Calculated properties

Crystal	Space group	Functional	Result	experimental value
Bi	P2₁/m, No. 11	r2SCAN meta-GGA	volume 36.1 Å³/atom	Bi (R-3m): volume = 35.38 Å³/atom (diffraction)
CuSnOF₇	C2/m, No. 12	r²SCAN+rVV10	density 3.98 g/cm³; energy above competing phases 35 meV/atom; cohesive energy 3.65 eV/atom; states at Fermi level 0.57 per eV per atom	-
Zn7Fe22O40	Cm	r²SCAN+U	density 5.15 g/cm³; energy above competing phases 43 meV/atom	-
V2O3	Pna21	r²SCAN+U	density 4.66 g/cm³; energy above competing phases 55 meV/atom	V2O3 (corundum, R-3c): density = 4.87 g/cm³ (given as specific gravity)
Ru₃Ge	I4̄, No. 82	r2SCAN meta-GGA	volume 14.0 Å³/atom	-
Cu3PdO4	Fmmm	r²SCAN+U	density 6.67 g/cm³; energy above competing phases 8 meV/atom	-
Hf₂Si₃Bi₂	P1̄, No. 2	r²SCAN+rVV10	energy of formation -0.42 eV/atom	-
AlSiAsTe	F4̄3m, No. 216	HSE06 hybrid DFT	calculated least direct gap 2.38 eV; calculated band gap with spin-orbit coupling 2.29 eV; density 2.24 g/cm³; energy above competing phases 204 meV/atom	-